[DFT-r2SCAN] RuRh3 (Pm-3m): density = 12.46 g/cm³, energy above competing phases = 44 meV/atom, cohesive energy = 5.62 eV/atom, states at Fermi level = 1.14 per eV per atom
[the study of a defect (r²SCAN, against HSE06's band edges)] Ag2BeSiS4 (I-4), interstitial Al: defect's formation energy in mid-gap, under the growth that favours it = 5.35 eV, interstitial's formation energy in mid-gap, from its element = 2.85 eV
[DFT-r2SCAN] Be1 N4 Si2 Zn1 (Pc): density = 4.16 g/cm³, energy above competing phases = 30 meV/atom, cohesive energy = 5.36 eV/atom
[derived from HSE06, and from the study of self-trapping (r²SCAN, with the carrier's self-interaction removed), with any spin-orbit correction] As1 Cu1 O4 Pb1 (P-1): calculated band gap, with any spin-orbit shift, less the depth of the self-trapped hole's level = 2.01 eV
[DFT-HSE06] luzonite-type In0.75Ga0.25As (P-43m): calculated band gap = 0.58 eV; vs expt.: In0.75Ga0.25As (alloy, F-43m): band gap = 0.57 eV (12 K, band-to-band photoluminescence peak)
[DFT-HSE06] O6 Rh2 U1 (P4_2/mnm): formation energy = -1.98 eV per atom
[DFT-r2SCAN] tantalum(III) nitride (P6_3/mmc): volume = 10.7 Å³ per atom; vs expt.: TaN (P6/mmm): volume = 11.28 Å³/atom (diffraction)
[DFT-r2SCAN] Lu6Co2In (Immm): shear modulus = 39 GPa, Young's modulus = 96 GPa
[DFT-r2SCAN] Al3 C8 V12 (P6_3/mcm), He in an interstitial position: binding energy of one added He atom = -3.32 eV, volume that one added He atom takes up = 6.2 Å³, change of the cell's net moment with one He atom added = 0.00 μB
[r²SCAN+rVV10] BaGdO3 (R-3c): density = 6.89 g/cm³, energy above competing phases = 126 meV/atom, cohesive energy = 6.02 eV/atom, states at Fermi level = 0.26 per eV per atom
[r²SCAN+rVV10] SrIn2S4 (Pnma), (010) surface: surface energy = 0.78 J/m²
[DFT-r2SCAN] Ag3 Cu1 La20 S32 (I-4), (100) surface: surface energy = 0.86 J/m²